{"compound": "zinc-blende BeSe", "space_group": "F-43m", "method": "r²SCAN", "remark": "without LO-TO splitting", "highest zone-center phonon frequency [cm⁻¹]": 496, "experimental value": "BeSe (F-43m): highest zone-centre phonon = 501 cm⁻¹ (film, Raman scattering)"}
{"compound": "elpasolite Rb2NaFeF6", "method": "r2SCAN+U", "remark": "without LO-TO splitting", "highest zone-center phonon frequency [cm⁻¹]": 523}
{"compound": "InGaAsP", "space_group": "R3m", "method": "r2SCAN+rVV10", "remark": "without LO-TO splitting", "highest zone-center phonon frequency [cm⁻¹]": 325}
{"compound": "YAgMo2O8", "space_group": "P-1", "method": "r²SCAN", "remark": "has imaginary modes; without LO-TO splitting", "highest zone-center phonon frequency [cm⁻¹]": 893}
{"compound": "VMnAs", "space_group": "P4/nmm", "method": "r²SCAN", "remark": "without LO-TO splitting", "highest zone-center phonon frequency [cm⁻¹]": 320}
{"compound": "ScTaIr2Sb2", "space_group": "Pmn21", "method": "r²SCAN", "remark": "without LO-TO splitting", "highest zone-center phonon frequency [cm⁻¹]": 271}
{"compound": "Sr3In2O6", "space_group": "I4/mmm", "method": "r²SCAN", "remark": "has imaginary modes; without LO-TO splitting", "highest zone-center phonon frequency [cm⁻¹]": 621}
{"compound": "Y2Co(SO4)2(TeO3)2", "space_group": "P-1", "method": "r2SCAN+U", "remark": "without LO-TO splitting", "highest zone-center phonon frequency [cm⁻¹]": 1161}